At the LDA level, tetragonal La$_2$Zn$_2$AsSbO$_2$ [P4mm] (remark: without LO-TO splitting) shows an ω$_{max}$(Γ) of 434 cm-1. According to SevenNet-0+D3(BJ) (machine-learned potential), trigonal ZrAs$_2$O$_6$F$_2$ [P-3m1] (on the lattice of ZrP2O6F2) (remark: without LO-TO splitting) has an ω$_{max}$(Γ) of 1029 cm-1. According to r²SCAN+rVV10, orthorhombic CuSn$_3$O$_4$ [Amm2] (on the lattice of CdSn3O4) (remark: without LO-TO splitting) has an ω$_{max}$(Γ) of 553 cm-1. According to PBEsol, trigonal CsInW$_2$O$_8$ [P-3m1] (-2% biaxial strain in the (10-10) plane) (remark: without LO-TO splitting) has an ω$_{max}$(Γ) of 1005 cm-1. According to r2SCAN, LaPd2Ga [R-3m] (remark: without LO-TO splitting) has an ω$_{max}$(Γ) of 191 cm-1. According to HSE06, tetragonal BaSnN$_2$ [I-42d] (remark: without LO-TO splitting) has an ω$_{max}$(Γ) of 702 cm-1. At the N12 level, V2In [I4/mmm] (-3% biaxial strain in the (001) plane, other dimensions held) (remark: without LO-TO splitting) shows an ω$_{max}$(Γ) of 311 cm-1. At the PBEsol level, rhombohedral Lu$_2$OSeF$_2$ [R-3m] (-1% biaxial strain in the (11-20) plane) (remark: without LO-TO splitting) shows an ω$_{max}$(Γ) of 539 cm-1. At the MACE-MPA-0 (machine-learned potential) level, monoclinic Rh$_4$As$_4$Te$_3$S [Cm] (remark: without LO-TO splitting) shows an ω$_{max}$(Γ) of 257 cm-1. At the HSE06+D3 level, SiBiSe3 [P-31m] (remark: without LO-TO splitting) shows an ω$_{max}$(Γ) of 556 cm-1. At the PET-OMat-S (machine-learned potential) level, rhombohedral SnGeSeTe [R3m] (remark: without LO-TO splitting) shows an ω$_{max}$(Γ) of 162 cm-1. At the PET-MAD-S 1.6 (machine-learned potential) level, orthorhombic CdZn$_4$Se$_4$Te [Imm2] (remark: without LO-TO splitting) shows an ω$_{max}$(Γ) of 228 cm-1. According to PBEsol, tetragonal LaLuCu$_2$O$_2$Te$_2$ [P4mm] (remark: without LO-TO splitting) has an ω$_{max}$(Γ) of 454 cm-1. According to r2SCAN, orthorhombic Mn$_2$InGa$_2$ [Cmmm] (remark: not the ground state; doubtful; without LO-TO splitting) has an ω$_{max}$(Γ) of 234 cm-1. According to HSE06, trigonal SrBeSbH [P3m1] (-3% uniaxial strain along [0001]) (remark: without LO-TO splitting) has an ω$_{max}$(Γ) of 1540 cm-1. According to PET-MAD-S 1.6 (machine-learned potential), monoclinic BaAgBiTe$_3$ [P2$_1$/m] (remark: without LO-TO splitting) has an ω$_{max}$(Γ) of 123 cm-1. At the rVV10 level, orthorhombic ZnBiI [Cmcm] (-0.8% uniaxial strain along [001]) (remark: without LO-TO splitting) shows an ω$_{max}$(Γ) of 175 cm-1. At the PET-OMat-S (machine-learned potential) level, Lu2InS [R-3m] (remark: without LO-TO splitting) shows an ω$_{max}$(Γ) of 295 cm-1. According to EAM (force field), tetragonal TaCu$_3$ [I4/mmm] (on the lattice of TaNi3) (remark: without LO-TO splitting) has an ω$_{max}$(Γ) of 300 cm-1. According to PET-OMat-S+D3(BJ) (machine-learned potential), Sc3InN4 [Pmmm] (remark: without LO-TO splitting) has an ω$_{max}$(Γ) of 595 cm-1. According to SevenNet-0+D3(BJ) (machine-learned potential), SiO2 [C2] (-0.8% biaxial strain in the (010) plane) (remark: without LO-TO splitting) has an ω$_{max}$(Γ) of 1170 cm-1. In experiments on unstrained SiO2 (P42/mnm), the highest zone-centre phonon is 966.2 cm⁻¹ (Raman). At the PBEsol level, trigonal Ga$_2$Al$_2$P$_3$Bi [P3m1] (remark: without LO-TO splitting) shows an ω$_{max}$(Γ) of 421 cm-1. According to PBEsol, hexagonal ordered Ba$_{0.5}$Sr$_{0.5}$Au$_2$ [P6/mmm] (remark: without LO-TO splitting) has an ω$_{max}$(Γ) of 132 cm-1. According to HSE06+D3, hexagonal ZrS$_2$ [P6$_3$mc] (-4.5% biaxial strain in the (0001) plane, other dimensions held) (remark: without LO-TO splitting) has an ω$_{max}$(Γ) of 398 cm-1. In experiments on unstrained ZrS2 (1T trigonal, P-3m1), the highest zone-centre phonon is 334 cm⁻¹ (300 K, micro-Raman spectroscopy). According to r2SCAN, MoPt2-type WPt$_2$ (-2.25% uniaxial strain along [100], other dimensions held) (remark: without LO-TO splitting) has an ω$_{max}$(Γ) of 191 cm-1. At the PBEsol level, NaCuC2 [P4/mmm] (remark: without LO-TO splitting) shows an ω$_{max}$(Γ) of 1967 cm-1. At the PET-MAD-S 1.6 (machine-learned potential) level, triclinic LaO$_2$ [P-1] (remark: without LO-TO splitting) shows an ω$_{max}$(Γ) of 763 cm-1. At the PBEsol level, monoclinic MgBeCd$_4$Se$_2$Te$_4$ [C2] (+2% uniaxial strain along [010]) (remark: without LO-TO splitting) shows an ω$_{max}$(Γ) of 421 cm-1. According to r2SCAN, SnGeSi [P3m1] (+2% biaxial strain in the (0001) plane, other dimensions held) (remark: without LO-TO splitting) has an ω$_{max}$(Γ) of 443 cm-1. At the PET-OMAD-S (machine-learned potential) level, tetragonal Cu$_2$ZnBr$_4$ [P-42m] (at 1.5 GPa) (remark: without LO-TO splitting) shows an ω$_{max}$(Γ) of 216 cm-1. At the CHGNet 0.3.0 (machine-learned potential) level, FeCo2Sb [I4/mmm] (-1% biaxial strain in the (001) plane) (remark: without LO-TO splitting) shows an ω$_{max}$(Γ) of 160 cm-1. At the PET-OMat-S+D3(BJ) (machine-learned potential) level, tetragonal Ti$_4$Ni$_4$In$_2$BiSb [I-4] (remark: without LO-TO splitting) shows an ω$_{max}$(Γ) of 271 cm-1.